* Sr2Ca2SiGe (space group Imma), -1.5% (001) biaxial strain: PBEsol average volume per atom 30 Å³ per atom
* EuHg (space group Pm-3m), CsCl-type starting geometry: PBEsol average volume per atom 27 Å³ per atom; vs experiment: volume 29.21 Å³/atom (diffraction)
* Pd4AuCuSn2 (space group Pmmm), -4.5% (001) biaxial strain: SOGGA11 average volume per atom 16 Å³ per atom
* C7H16F3NO3S (space group P-1), at 2 gigapascals: HSE06+D3 average volume per atom 8 Å³ per atom; vs experiment: C7H16F3NO3S (P-1) at ambient pressure: volume 10.01 Å³/atom (173 K, diffraction)
* Zr2Ni4GaSb (space group P-3m1): MACE-MPA-0 (machine-learned potential) average volume per atom 15 Å³ per atom
* CrB-type yttrium monosilicide (space group Cmcm): PBEsol average volume per atom 21 Å³ per atom
* Ti2Ru2Co2ZnAl (space group P-4m2): SevenNet-0 (machine-learned potential) average volume per atom 13 Å³ per atom
* Cs2LiRhF6 (space group P-3m1), +2% [11-20] uniaxial strain: r²SCAN average volume per atom 17 Å³ per atom
* perovskite caesium calcium hydride: LAK average volume per atom 20 Å³ per atom
* Si6H16O4P2 (space group P-1): SevenNet-0+D3(BJ) (machine-learned potential) (remark: doubtful: it relaxed to a cell whose proportions differ from the given one's by over 8%) average volume per atom 12 Å³ per atom
* Ca4LiSn2 (space group R-3m): PET-OMat-S (machine-learned potential) average volume per atom 31 Å³ per atom
* Pt2Ni3Sn4 (space group P3m1): HSE06 average volume per atom 17 Å³ per atom